PBEsol predicts that LT-TiPtGe (uniaxially strained by +2.4% along [001], zero transverse strain) (remark: without LO-TO splitting) has a highest Γ-point phonon frequency of 239 cm^-1.
PET-OMat-S (machine-learned potential) predicts that Fe3CoPdNi (P4mm) (remark: without LO-TO splitting) has a highest Γ-point phonon frequency of 249 cm^-1.
PBE gives MgZrO3 (No. 161) (remark: without LO-TO splitting) a highest Γ-point phonon frequency of 716 cm^-1.
PBE predicts that WTa2 (P-3m1) (remark: without LO-TO splitting) has a highest Γ-point phonon frequency of 162 cm^-1.
LDA gives Al3PAsSb (No. 44) (remark: without LO-TO splitting) a highest Γ-point phonon frequency of 405 cm^-1.
SevenNet-l3i5 (machine-learned potential) gives TiZrS3O (No. 38) (remark: without LO-TO splitting) a highest Γ-point phonon frequency of 572 cm^-1.
PBE predicts that cubic TiS2 (biaxial ε∥ = +2.25%, (001) plane) (remark: without LO-TO splitting) has a highest Γ-point phonon frequency of 361 cm^-1.
r²SCAN predicts that In2NbSbO8 (No. 8) (remark: without LO-TO splitting) has a highest Γ-point phonon frequency of 897 cm^-1.
PBEsol gives defect chalcopyrite HgGa2S4 (uniaxially strained by +2% along [001], zero transverse strain) (remark: without LO-TO splitting) a highest Γ-point phonon frequency of 353 cm^-1.
PBEsol gives CaMg2Sb2 (No. 164) (biaxial ε∥ = +0.75%, (0001) plane) (remark: without LO-TO splitting) a highest Γ-point phonon frequency of 242 cm^-1.
SevenNet-l3i5 (machine-learned potential) predicts that Hf3Co3Ge2Si (No. 174) (remark: without LO-TO splitting) has a highest Γ-point phonon frequency of 356 cm^-1.
PBE+D3(BJ) predicts that WMoS4 (No. 6) (+2.25% (001) biaxial strain, out-of-plane dimension fixed) (remark: without LO-TO splitting) has a highest Γ-point phonon frequency of 440 cm^-1.
PET-OMat-S (machine-learned potential) gives Ru4N (Pm-3m) (remark: without LO-TO splitting) a highest Γ-point phonon frequency of 358 cm^-1.
PBEsol gives Cu2InGaO4 (No. 10) (fixed Cu2InAlO4 cell) (remark: without LO-TO splitting) a highest Γ-point phonon frequency of 721 cm^-1.
RPBE predicts that rock-salt VC (Fm-3m) (remark: without LO-TO splitting) has a highest Γ-point phonon frequency of 525 cm^-1.
PBEsol predicts that L10 AuCu (No. 123) (remark: without LO-TO splitting) has a highest Γ-point phonon frequency of 204 cm^-1.
PBEsol gives 2H-AlN ([0001], [1-100] shear strain component = +0.75%) (remark: without LO-TO splitting) a highest Γ-point phonon frequency of 715 cm^-1. In the lab, AlN (F-43m) shows a highest zone-centre phonon of 646 cm⁻¹ (film, infrared spectroscopic ellipsometry).
PBEsol predicts that MgTiO3 (No. 12) (biaxial ε∥ = +1.5%, (001) plane) (remark: without LO-TO splitting) has a highest Γ-point phonon frequency of 817 cm^-1. In experiments on unstrained MgTiO3 (R-3), the highest zone-centre phonon is 714 cm⁻¹ (powder, 293 K, Raman spectroscopy).
PBE predicts that PbCd2Se3 (No. 164) (remark: without LO-TO splitting) has a highest Γ-point phonon frequency of 152 cm^-1.
GFN1-xTB (tight binding) predicts that Ga2Al5As7 (C2) (C2 order with 48% unlike pairs) (remark: without LO-TO splitting) has a highest Γ-point phonon frequency of 347 cm^-1.
PBEsol predicts that InGaN2 (P3m1) (remark: without LO-TO splitting) has a highest Γ-point phonon frequency of 646 cm^-1.
rev-vdW-DF2 predicts that SiH (P-3m1) (-1% biaxial strain in the (0001) plane) (remark: without LO-TO splitting) has a highest Γ-point phonon frequency of 2122 cm^-1.
rev-vdW-DF2 gives InB2N3 (No. 167) (remark: without LO-TO splitting) a highest Γ-point phonon frequency of 1127 cm^-1.
AM05 gives auricupride (AuCu3) (remark: without LO-TO splitting) a highest Γ-point phonon frequency of 258 cm^-1.